Computed values

A neutral Ga vacancy (V_Ga) (site 3 of 4) in tetragonal Ga3P2As in P-4m2, no. 115 (24-atom simulation cell) was studied in PBEsol, where its mean radial shift ⟨Δr⟩ of the defect's first neighbours (negative if inward) equals -0.124 angstrom and its maximum host-atom displacement Δr_max equals 0.140 angstrom. Pt replacing Na (Pt_Na) (site 2 of 2) in cubic Na2Cd3S4 (sodium cadmium sulfide) in P-43m, no. 215 (1-in-8 replacement) was studied in PBEsol, where its unit-cell edge length a equals 6.008 angstrom, its average distance from the dopant site to its 4 nearest neighbors equals 2.396 angstrom and its change in cell volume per atom equals -2.172 %. Within PBEsol, GeSi3C3Sn in P3m1 is found to have a DOS within ~0.4 eV of EF of 0.161 states/eV per atom. A neutral Ti-on-Ta antisite (Ti_Ta) in orthorhombic TaTi3Si2Ge2 in Pmmm, no. 47 (32-atom simulation cell) was studied in PBE, where its mean radial shift ⟨Δr⟩ of the defect's first neighbours (negative if inward) equals -0.009 angstrom and its maximum host-atom displacement Δr_max equals 0.033 angstrom. A neutral Al-on-P antisite (Al_P) in cubic ordered Al0.25In0.75P in P-43m, no. 215 (32-atom supercell, referenced to the pure elements) was studied in PBEsol (remark: doubtful: it includes the strain energy of another functional's geometry), where its energy of formation equals 3.03 eV. A sheet of PtPBr in P3m1 (1 layer) was studied in PET-OMat-S (machine-learned potential) (remark: doubtful: it includes the strain energy of another functional's geometry), where its formation energy equals -0.31 eV per atom. Within vdW-DF-cx, B2 HfRu in Pm-3m is found to have a computed band gap Eg of 0.00 eV. Ga replacing Ni (Ga_Ni) in NiAs-type NiTe (doped at 1 in 16, biaxially strained by +0.5% in the (0001) plane) was studied in rev-vdW-DF2, where its DOS within ~0.4 eV of EF equals 0.613 states/eV per atom. A neutral C vacancy (next to 1 Hf, 2 Nb and 3 Ta) in HfTa2NbC4 in C2/m (32-atom cell, from the pure elements) was studied in PBEsol, where its energy of formation equals 0.53 eV. Within PBE, Tl replacing Pb (Tl_Pb) (site 1 of 4) in tetragonal Pb2ZnO3 (lead zinc oxide) in P4mm, no. 99 (25% Tl-doped) (remark: doubtful) is found to have a computed widest gap in the density of states around EF of 1.494 eV. Within r2SCAN, a neutral Mo vacancy (V_Mo) (site 1 of 2) in hexagonal MoAs (molybdenum arsenide) in P63/mmc, no. 194 (32-atom simulation cell) is found to have a DOS within ~0.4 eV of EF of 0.471 states/eV per atom. monoclinic SnPbSi4C3Ge3 in Cm, no. 8 was studied in LDA, where its DOS within ~0.4 eV of EF equals 0.246 states/eV per atom. Within PBEsol, cubic BaSrPrSbO6 in F-43m, no. 216 (remark: doubtful: the cell and its end members may not have kept one structure) is found to have an enthalpy of mixing ΔH_mix from the Fm-3m end members Ba2PrSbO6 and Sr2PrSbO6 of 1.461 meV/atom. orthorhombic Li9Bi2Sb (lithium bismuth antimonide) in Immm, no. 71 was studied in GW (G0W0 from PBE), where its computed band gap Eg equals 0.91 eV. NaCl-type CaSe(110) (film 6.2 angstroms in thickness) was studied in PBE0@PBE, where its electron affinity χ equals 2.09 eV. As measured, CaSe (Fm-3m) has an electron affinity of 2.32 eV (temperature dependence of conductivity and thermionic emission). Within PBE, hexagonal ordered Mg0.5Zn0.5Se(10-10) in P63mc, no. 186 (film 3.6 angstroms in thickness) is found to have an average nearest-neighbor distance ⟨dNN⟩ of 2.427 angstrom, an extent of the slab's atomic coordinates along the surface normal of 2.440 angstrom and a separation of the closest pair of atoms of 2.392 angstrom.